DFT results

[DFT (PBEsol)] In6Ga2PtO8 (space group Fm-3m), Hg substituting for In, 1 in 12: total magnetization of the cell = 1 Bohr magnetons, maximum local spin moment = 0.042 Bohr magnetons
[HSE06 hybrid DFT] (0 1 0)-oriented LiCaGaN2 surface (space group #14), 3.4-Å-thick slab: theoretical lowest direct bandgap = 2.559 eV
[PET-OMat-S (machine-learned potential)] SrPdNiGa5 (space group #44): lowest q = 0 optical phonon frequency ν_opt (minus sign if imaginary) = 54.71 1/cm
[HSE06 hybrid DFT] Cs4IrS3O (space group #1) (remark: not the ground state; doubtful: it includes the strain energy of another functional's geometry): ΔE_f = -0.9 eV atom⁻¹
[MS-PBEl] K2PdNiH6 (space group #164): density of states within about 0.4 eV of the Fermi energy = 0.097 states/eV per atom
[r2SCAN meta-GGA] orthorhombic TiPd martensite, Co dopant on a Pd site (Co_Pd), doped with 25% cobalt: length of lattice vector a = 4.451 Å, lattice constant b = 2.792 Å, lattice parameter c = 4.784 Å, average distance from the dopant site to its 12 nearest neighbors = 2.754 Å, relative variation of the volume per atom = -3.741 %
[HISS] ScAgSnS3 (space group Cmcm): theoretical electronic band gap = 1.5 eV
[r2SCAN+rVV10] (0 0 1)-oriented γ-manganese(IV) oxide surface (space group #12), 6.0-Å-thick slab (remark: not the ground state): maximum local spin moment = 2.661 Bohr magnetons
[DFT-LDA] Si2CGe (space group #26), neutral Si vacancy (V_Si) (site 3 of 4), 32 atoms per supercell, pure elements as reference (remark: doubtful: it includes the strain energy of another functional's geometry): defect formation energy = 1.4 eV
[r2SCAN meta-GGA] tantalum diarsenide (space group #12), neutral As vacancy (V_As) (6-fold site), 36 atoms per supercell: avg. 1NN radial relaxation around the defect (+ outward, − inward) = -0.031 Å, greatest distance moved by any host atom = 0.165 Å
[DFT (PBEsol)] Ti8Ta6Al (space group R-3), (0001) surface, 11.2 Å film: specific surface energy = 2.2 J/m2
[HSE06 hybrid DFT] (1 1 0)-oriented YAgS2 surface (space group #12), 11.5-Å-thick slab: conduction band minimum below the vacuum level = 2.8 eV
[optB88-vdW] (1 0 0)-oriented Cs2CdAsH surface (space group #11), 21.7-Å-thick slab: ionization potential = 1.8 eV
[AFQMC] magnesium monosulfide (space group #216): bulk modulus K = 61 GPa [experiment: MgS (Fm-3m): bulk modulus 78.9 GPa (powder, high-pressure equation of state)]
[r2SCAN meta-GGA] (1 1 0)-oriented Pb6S5Te surface (space group #10), 3.7-Å-thick slab: ionization potential = 4.4 eV
[PET-OMAD-S (machine-learned potential)] Sr4As2Te (space group #227): elastic modulus C11 = 28.66 GPa, elastic modulus C12 = 28.44 GPa, elastic modulus C44 = 5.95 GPa